Q: What does DFT (r2SCAN) give for Rb2I2BrCl (Cm) (1 + 1 superlattice)?
A: The average volume per atom is 43.8 A^3/atom.

Experiment gives Ti (P63/mmc) a volume of 17.66 Å³/atom (diffraction).
Q: What does DFT-LDA give for α-Ti?
A: The average volume per atom is 16.1 A^3/atom.

Q: What does DFT (r2SCAN) give for HfZrSn₂O₈ (C2)?
A: The average volume per atom is 11.4 A^3/atom.

Q: What does DFT (r2SCAN) give for Fe₂AlGe (P4/mmm)?
A: The average volume per atom is 11.4 A^3/atom.